Simulation summary

With vdW-DF-cx, we obtain for Pt3TeS2Se3 (Cm) (-3% uniaxial strain along [010]) a density of states within about 0.2 eV of the Fermi level of 0.098 states/eV per atom.
Calculations on S (elemental sulfur) (Cmme) with rVV10 (remark: doubtful: it relaxed to a cell whose proportions differ from the given one's by over 8%) yield a volume of 24 Å³/atom. Measurements on S (Fddd) find a volume of 25.76 Å³/atom (298 K, diffraction).
With ωB97X, we obtain for BMgN₂Na (I4̄m2) a computed band gap of 7.4 eV.
With r²SCAN+rVV10, we obtain for Ba4FeCoO6 (C2/m) a volume of 17 Å³/atom.